Simulation summary

We ran r2SCAN+rVV10 on tantalum vanadium telluride (TaVTe) (P4/nmm, #129) (spin-paired calculation) and found that its volume per atom is 20.1 Å³/atom.

When alpha-CuAlCl4 is calculated with r2SCAN+rVV10, the conduction-band density of states effective mass is 0.40 m_e, the effective electron mass mn* in the direction of lowest mass is 0.39 m_e, the electron effective mass in the heaviest direction is 0.42 m_e, the CB to CB+1 separation ΔE at the CBM k-point is 1.29 eV, the hole density-of-states effective mass is 7.89 m_e and the hole effective mass in the lightest direction is 10.35 m_e.

When ZnGeI2F2 (C2, #5) is calculated with r2SCAN+rVV10, the volume per atom is 28.1 Å³/atom.

When GaSF (P-6m2) is calculated with PBE, the magnetization M is 0.00 μB/atom.

When lanthanum gallium phosphide (La2Ga2P) (R-3m, #166) is calculated with r2SCAN+rVV10, the magnetization M is 0.00 μB/atom.

When barium copper zinc phosphide (BaCu5ZnP2) (P4/mmm, #123) is calculated with r2SCAN, the density is 6.64 g/cm^3, the formation energy with respect to competing phases is -7 meV per atom, the cohesive energy per atom is 3.74 eV atom⁻¹ and the DOS at the Fermi level is 0.21 per eV per atom.

We ran HSE06 on SbF4 (Cm, #8) and found that its calculated band gap is 3.54 eV.

When defect chalcopyrite HgAl2S4 is calculated with r2SCAN, the ε_elec from r2SCAN is 5.26.

We ran r2SCAN with independent particles and HSE06's gap on Cs3Sn2Br9 (P3m1) (gap: HSE06, wavelength: 589, thickness: 50) and found that its variation of the optical absorption onset with polarisation is 0.01 eV, its α at λ = 589 nm is 14.72 per μm, its photovoltaic efficiency limit for an absorber thickness of 50 nm is 16.3 % and its IPA optical dielectric constant is 4.47.

When CsNb(PO4)2 (P21/m, #11) is calculated with r2SCAN, the density is 3.35 g/cm^3, the formation energy with respect to competing phases is 15 meV per atom and the cohesive energy per atom is 5.65 eV atom⁻¹.

We ran r2SCAN on Ca2GaSiC6 (P3m1, #156) and found that its density is 2.97 g/cm^3, its cohesive energy per atom is 5.97 eV atom⁻¹ and its DOS at the Fermi level is 0.212 per eV per atom.

We ran PBEsol on scandium titanium nitride (ScTiN2) (R-3m, #166) and found that its volume per atom is 10.1 Å³/atom.

We ran r2SCAN on TiRuIrIn intermetallic (P42/mmc, #131) and found that its volume per atom is 15.5 Å³/atom.

When NaIn3Bi intermetallic (P4mm, #99) is calculated with r2SCAN+rVV10, the formation energy from the elements is -0.14 eV atom⁻¹.

We ran isotropic Eliashberg theory in r2SCAN on cubic perovskite BaNbO3 (Pm-3m, #221) and found that its r2SCAN-based critical temperature within the isotropic Migdal–Eliashberg formalism is 0.0 K.

When β-K2CO3 is calculated with r2SCAN, the volume per atom is 15.5 Å³/atom. As measured, K2CO3 (P21/c) has a volume of 15.71 Å³/atom (diffraction).